tetragonal SnGaCuTe4 in I-4, #82, temperature: 600, bands: hse06, carriers: electrons, doping: 19 by AMSET without the carriers' screening of phonons (r²SCAN's bands fitted to HSE06's, with spin-orbit coupling) → μ_e (AMSET, 600 K) 80 cm2/V·s, AMSET-calculated n-type mobility at 600 K along the axis with the second-highest mobility 93 cm2/V·s, POP share of the total electron scattering rate at 600 K (pure crystal) 96 %, polar optical phonon scattering rate of electrons in the pure crystal at 600 K 42.0 per ps, AMSET-calculated mobility at 600 K for an electron concentration of 10¹⁹ cm⁻³ 62 cm2/V·s, electrical conductivity at an electron concentration of 10¹⁹ cm⁻³ and 600 K (AMSET) 100 S/cm
orthorhombic CuBiO2 in Pbca, #61 by r²SCAN+U → D_calc 8.22 g/cc, formation energy ΔE_cp relative to the most competing phases 122 meV per atom
orthorhombic Al9Co3Pr2 in Cmcm, #63 by r2SCAN → cell volume per atom 16.3 Å³/atom
rhombohedral ordered AgTa0.5Nb0.5O3 in R3, #146 by r²SCAN+rVV10 → D_calc 8.07 g/cc, formation energy ΔE_cp relative to the most competing phases 3 meV per atom, crystal binding energy relative to isolated atoms 6.05 eV atom⁻¹
hexagonal Sc4SiB4S in P-6m2, #187 by r2SCAN → D_calc 3.56 g/cc, formation energy ΔE_cp relative to the most competing phases 143 meV per atom, crystal binding energy relative to isolated atoms 5.85 eV atom⁻¹, DOS(E_F) 0.43 per eV per atom
KLiZn2As2 in P-3m1 by HSE06 → calculated band gap 1.19 eV
tetragonal GaHf in P4/mmm, #123 by r2SCAN → cell volume per atom 18.1 Å³/atom; vs measured: GaHf (Pbcm): volume 18.35 Å³/atom (diffraction)
cubic BiNiLa in F-43m, #216, temperature: 300 by derived from AMSET without the carriers' screening of phonons (r²SCAN's bands fitted to HSE06's, with spin-orbit coupling), and from the phonons' Boltzmann equation (r²SCAN) → figure of merit zT at 900 K and optimal electron doping, with κ_l scaled from its 300 K value 2.74
TiV3O in P4/nmm by r2SCAN → calculated band gap 0.00 eV
tetragonal NbBO4 in I41/a, #88 by r2SCAN → D_calc 5.68 g/cc, formation energy ΔE_cp relative to the most competing phases 196 meV per atom, crystal binding energy relative to isolated atoms 6.60 eV atom⁻¹; vs measured: NbBO4 (zircon type, I41/amd): density 5.27 g/cm³ (X-ray density)
HoOCl in P4/nmm by r2SCAN → cell volume per atom 16.6 Å³/atom; vs measured: volume 16.68 Å³/atom (diffraction)
trigonal SnSrTeO6 in P312, #149, (0001) face by r2SCAN → ionisation energy 4.90 eV
CuAu-I In0.5Al0.5As by HSE06 → magnetization M 0.00 μB per atom
orthorhombic Cu2PmBS4 in Ama2, #40, (100) face by r2SCAN (remark: 4f levels left out) → ionisation energy 5.37 eV
cubic Sc6Zr2C6NH in Fm-3m, #225 by PBEsol → D_calc 4.55 g/cc, formation energy ΔE_cp relative to the most competing phases 27 meV per atom, DOS(E_F) 0.26 per eV per atom
tetragonal manganese(II) oxide (MnO) in I-4m2, #119 by r2SCAN → maximum on-site magnetic moment 3.87 Bohr magnetons, magnetisation μ_0M 0.00 T, energy gain of the FM state over the most stable alternative spin configuration -276 meV per magnetic atom; vs measured: MnO (Fm-3m): ordered moment 5 μB (for Mn, neutron diffraction)
monoclinic Pb7Sb2F20 in P21/m, #11 by r²SCAN+rVV10 → D_calc 7.32 g/cc, formation energy ΔE_cp relative to the most competing phases 22 meV per atom, crystal binding energy relative to isolated atoms 4.11 eV atom⁻¹
hexagonal Mg2Cu3SbO6 in P63/mcm, #193, temperature: 300, grain: 50 by Boltzmann equation in PET-MAD, on a structure that the potential relaxed and DFT didn't → average lattice thermal conductivity at room temperature for a grain size of 50 nm (BTE, machine-learning potential) 7.78 W/m-K
cubic sodium azide (NaN3) in Pa-3, #205 by r2SCAN → calculated band gap 5.47 eV
tetragonal IrAcCa4 in I4/m, #87 by r2SCAN → shear modulus 14 GPa, Young's modulus E 34 GPa
CaNiPb3 in Pm-3m by r2SCAN → formation energy from the elements -0.08 eV atom⁻¹
monoclinic Rh2ZrY4N in C2/c, #15, (11-1) face by PBEsol → E_surf 1.41 J/m^2
trigonal Ge2Br in P-3m1, #164 by HSE06 → calculated smallest direct band-gap energy E_g,dir 0.72 eV
hexagonal WSc2B6 in P63/mmc, #194, (10-11) face by r2SCAN → E_surf 2.95 J/m^2